Calculated properties

Within MACE-MPA-0 (machine-learned potential), BaPdSr2 in Cmcm, #63 is found to have a min. optical phonon freq. at Γ (imag. as negative) of 31.62 1/cm. AsSbSe2Y4 in P2/m, #10 was studied in BEEF-vdW, where its DOS within ~0.4 eV of EF equals 0.380 states/eV per atom. Within r2SCAN0, Al4As4In3Sb3 in Cm, #8 is found to have a theoretical widest band gap in the vicinity of the Fermi level of 1.181 eV and a theoretical highest occupied to lowest unoccupied eigenvalue gap of 1.181 eV. Within r2SCAN, IrSn2 (311) in Fm-3m, #225 (7.7 Å thick film) is found to have a γ_surf of 1.2 J/m^2. Within PBEsol, Pd8Pt2Sn in P-1, #2 is found to have a DOS within ~0.4 eV of EF of 1.169 states/eV per atom. K3O9ScTa2 in P-3m1, #164 was studied in M11-L, where its DOS within ~0.4 eV of EF equals 0.579 states/eV per atom. Within r2SCAN+SOC, a Cs dopant on a Ba site (site 2 of 3) in Ba5La3S8 in R-3m, #166 (1 of 10 replaced) is found to have a DOS within ~0.4 eV of EF of 0.313 states/eV per atom. A neutral S vacancy (site 2 of 4) in CaB2S4 in Cc (42-atom cell) was studied in HSE06, where its theoretical widest band gap in the vicinity of the Fermi level equals 3.352 eV and its theoretical highest occupied to lowest unoccupied eigenvalue gap equals 3.352 eV. Within HSE06, a Ba dopant on a Sr site in As4Pd3Sr2Ti in P-4m2, #115 (10% Ba-doped) is found to have a DOS within ~0.4 eV of EF of 0.303 states/eV per atom. A neutral In vacancy in Ca9In4N in P-1 (28-atom cell) was studied in PBEsol, where its DOS within ~0.4 eV of EF equals 0.708 states/eV per atom. Within HSE06, the (010) surface of La6GeSe5 in C2/m (12.8 Å film) is found to have a DOS within ~0.2 eV of EF of 0.469 states/eV per atom. Within HSE06, the (11-20) surface of HfIrGe in P63mc (10.6 Å film) is found to have a theoretical Eg of 0.0 eV. Experimentally, bulk HfIrGe (Pnma) has a band gap of 0 eV (a metal, no gap). GaZnZr4 (101) in P4/mcc, #124 (4.1 Å thick film) was studied in PBEsol, where its DOS within ~0.2 eV of EF equals 1.323 states/eV per atom. HgK4P2 (11-20) in R-3m, #166 (5.6 Å thick film) was studied in r2SCAN, where its mean NN distance equals 2.850 Å, its film thickness (nucleus to nucleus) equals 3.358 Å and its shortest interatomic contact equals 2.392 Å. AsHgP in R3m, #160 was studied in PBEsol, where its lattice parameter along the a axis equals 3.391 Å, its unit cell dimension c equals 21.50 Å, its mass density equals 7.130 g/cm^3, its mean NN distance equals 2.709 Å and its shortest interatomic contact equals 2.368 Å. A W dopant on a Nb site (next to 2 Au and 12 Nb) in Au2Nb3 in I4/mmm, #139 (16.7% W-doped) was studied in r2SCAN, where its lattice parameter along the a axis equals 3.373 Å, its unit cell dimension c equals 15.30 Å, its mean dopant–neighbour distance over the 14 closest atoms equals 3.013 Å and its relative variation of the volume per atom equals -1.572 %. Within MN15-L, CuIn2Pd9 in P4/mmm, #123 is found to have a DOS within ~0.4 eV of EF of 0.716 states/eV per atom. Within PBEsol, As2CrLa (11-20) in R-3m, #166 (6.0 Å thick film) is found to have a DOS within ~0.2 eV of EF of 0.625 states/eV per atom, a spin polarisation of the electronic states near the Fermi level of 57.28 % and a maximum local spin moment of 2.947 μ_B. BrMnS2Sb in C2/m, #12 was studied in HSE06, where its theoretical widest band gap in the vicinity of the Fermi level equals 1.954 eV, its theoretical highest occupied to lowest unoccupied eigenvalue gap equals 1.954 eV and its maximum local spin moment equals 4.544 μ_B. Rb2Te5 (110) in C2/m, #12 (20.2 Å thick film) was studied in sX-LDA, where its IP equals 3.9 eV. Pt5Se9Te in P1, #1 was studied in r2SCAN, where its DOS within ~0.4 eV of EF equals 0.250 states/eV per atom. Co2Ir2Ru (10-10) in P-3m1, #164 (4.6 Å thick film) was studied in LDA, where its vacuum work function equals 4.8 eV. A Sn dopant on a Sb site in a sheet of Cu2S5Sb2 (1 of 8 replaced) was studied in LDA, where its vacuum work function equals 6.1 eV. CNb6P2 (110) in C2/m, #12 (12.7 Å thick film) was studied in PBEsol, where its DOS within ~0.2 eV of EF equals 0.682 states/eV per atom.